Task: estimate the DFT (LDA) result for a nanosheet of CrSeBr (P3m1, #156) (3 layers).
Answer: calculated bandgap energy 0.36 eV

Task: estimate the PBEsol+D3(BJ) result for Tl3Ag2NaS6 (C2/m, #12).
Answer: calculated bandgap energy 0.00 eV

Q: What does DFT-r2SCAN give for the (110) face of PdCoY4 (C2/c, #15) (12.7 Å film)?
A: The calculated bandgap energy is 0.00 eV.

Task: estimate the revTPSS result for ZrSSe (Pnma, #62).
Answer: calculated bandgap energy 0.82 eV
When ZrSSe (alloy, P-3m1) is measured, the band gap is 1.32 eV (optical absorption).